Ca3PbF8 in Pm-3m (+0.8% biaxial strain in the (001) plane) was studied in B3PW91, where its calculated lowest direct band-gap energy E_dir equals 7.403 eV.
Within DFT-r2SCAN, cubic intermetallic HfIrAuIn in F-43m is found to have a D_calc of 15.68 g/cm³, a mean NN distance of 2.863 angstrom, a lattice parameter along the a axis of 6.612 angstrom and an average distance from the Au site to its 8 nearest neighbors of 2.863 angstrom.
Within DFT-HSE06, tetragonal In4PAs2Sb in P-42m is found to have a calculated VBM–CBM gap of 0.3 eV.
Within HISS+SOC, PoO2 in Fm-3m is found to have a mean atomic volume of 13 A^3/atom. Measurements on it find a volume of 14.93 Å³/atom (diffraction).
Within LAK, L12 Ni3Fe is found to have an electronic density of states near the Fermi level (within about 0.2 eV) of 0.525 states/eV per atom, an avg. Fermi velocity v_F of 3.890 10⁵ m/s, a spin polarization near the Fermi level of -55.93 % and a highest spin magnetic moment among all atomic sites of 3.306 μ_B. Experimentally, it has an ordered moment of 2.99 μB (Cu3Au type, for Fe, ordered state).
tetragonal intermetallic Li2HfZn2In in I4/mmm was studied in DFT-HSE06, where its mean atomic volume equals 17 A^3/atom.
hexagonal copper phosphide Cu3P in P6_322 was studied in DFT-r2SCAN (remark: without LO-TO splitting), where its highest optical phonon frequency at Γ equals 353 1/cm.
Within DFT-HSE06, tetragonal yttrium hafnium antimonide YHfSb in P4/nmm is found to have a mean atomic volume of 25 A^3/atom.
Within DFT-HSE06, orthorhombic intermetallic MgRuSn in Pmmm (cell parameters taken from MgRuGa) is found to have a calculated VBM–CBM gap of 0.0 eV.
cubic intermetallic MgYScIn in F-43m was studied in DFT-HSE06, where its C44 equals 65.24 GPa and its polycrystalline Poisson's ratio ν (Hill average) equals 0.259.
tetragonal KRbRuO2Cl4 in I-4m2 was studied in AM05, where its ΔH_f equals -1.3 eV per atom.
orthorhombic intermetallic Ba2PdCu in Amm2 was studied in DFT-PBEsol (remark: without LO-TO splitting), where its highest optical phonon frequency at Γ equals 143 1/cm.
Within DFT-PBEsol, hexagonal K4Na2AsSb in P-6m2 is found to have a mean atomic volume of 34 A^3/atom.
Within PET-OMAD-S (machine-learned potential), orthorhombic Al5NP3As in Imm2 is found to have a lowest optical phonon frequency at Γ (imaginary shown as negative) of 79.82 1/cm, an average lattice thermal conductivity at room temperature of 18.28 W m-1 K-1 and a κ_l,avg (300 K, no isotope scattering) of 18.28 W m-1 K-1.
Within DFT-PBEsol, orthorhombic intermetallic LaPd4Zn in Cmmm is found to have a mean atomic volume of 18 A^3/atom.
Within TM, sulvanite-type Cu3VTe4 in P-43m is found to have a ΔH_f of -0.2 eV per atom.